First-principles data

Within PBE, wurtzite cadmium(II) telluride is found to have an elastic tensor component C44 of 10.85 GPa, an isotropic Poisson ratio (VRH) of 0.339, a longitudinal wave velocity of the polycrystalline aggregate of 3.108 km/s, a polycrystalline shear wave velocity of 1.535 km/s and a Debye temperature from elastic constants of 154.5 K. In experiments on CdTe (phase not stated), the Debye temperature is 158 K (bulk value). In experiments on CdTe (zincblende, F-43m), the Poisson's ratio is 0.41, the longitudinal speed of sound is 3.35 km/s and the transverse speed of sound is 1.7 km/s (300 K).
half-Heusler TaFeSb was studied in r2SCAN, where its elastic tensor component C44 equals 82.64 GPa, its isotropic Poisson ratio (VRH) equals 0.280, its longitudinal wave velocity of the polycrystalline aggregate equals 5.284 km/s, its polycrystalline shear wave velocity equals 2.921 km/s and its Debye temperature from elastic constants equals 374.9 K.
γ-titanium monoaluminide (space group P4/mmm) was studied in PET-OMat-S (machine-learned potential), where its elastic tensor component C44 equals 115.2 GPa, its isotropic Poisson ratio (VRH) equals 0.263, its longitudinal wave velocity of the polycrystalline aggregate equals 7.103 km/s, its polycrystalline shear wave velocity equals 4.030 km/s and its Debye temperature from elastic constants equals 526.9 K. As measured, TiAl (γ, P4/mmm) has a Poisson's ratio of 0.238.
Within PET-MAD-S 1.6+D3(BJ) (machine-learned potential), Se (space group P3121) (remark: doubtful: it relaxed to a cell whose proportions differ from the given one's by over 8%) is found to have an elastic tensor component C44 of 15.14 GPa and an isotropic Poisson ratio (VRH) of 0.239. As measured, it has a C44 of 18.3 GPa (single crystal) and a Poisson's ratio of 0.27 (trigonal, isotropic value calculated from elastic data).
wurtzite aluminium arsenide was studied in CHGNet 0.3.0 (machine-learned potential), where its elastic tensor component C44 equals 13.62 GPa, its isotropic Poisson ratio (VRH) equals 0.405, its empirically estimated Vickers hardness equals 1.813 GPa, its longitudinal wave velocity of the polycrystalline aggregate equals 4.579 km/s, its polycrystalline shear wave velocity equals 1.828 km/s and its Debye temperature from elastic constants equals 215.1 K. Experimentally, AlAs (F-43m) has a longitudinal speed of sound of 5.7 km/s (approximate, derived from GaAs/AlAs superlattice line frequencies with elastic model, along growth axis, Raman folded acoustic phonons). Experimentally, AlAs (sphalerite, F-43m) has a Debye temperature of 400 K. Experimentally, AlAs (zincblende, F-43m) has a Poisson's ratio of 0.3 and a Vickers hardness of 5 GPa.
AuAgCd2 (space group Fm-3m) (on the lattice of AuAgZn2) was studied in optB88-vdW, where its elastic tensor component C44 equals 102.4 GPa and its isotropic Poisson ratio (VRH) equals 0.425.
PdCu2O4 (space group I4_1/a) was studied in PET-MAD-S 1.6 (machine-learned potential), where its elastic tensor component C44 equals 33.54 GPa, its isotropic Poisson ratio (VRH) equals 0.334, its longitudinal wave velocity of the polycrystalline aggregate equals 5.545 km/s, its polycrystalline shear wave velocity equals 2.771 km/s and its Debye temperature from elastic constants equals 425.3 K.
Within SevenNet-l3i5 (machine-learned potential), ordered AlP0.5Sb0.5 (space group P-4m2) is found to have an elastic tensor component C44 of 36.42 GPa, an isotropic Poisson ratio (VRH) of 0.293, an empirically estimated Vickers hardness of 4.475 GPa, a longitudinal wave velocity of the polycrystalline aggregate of 5.478 km/s, a polycrystalline shear wave velocity of 2.961 km/s and a Debye temperature from elastic constants of 334.8 K.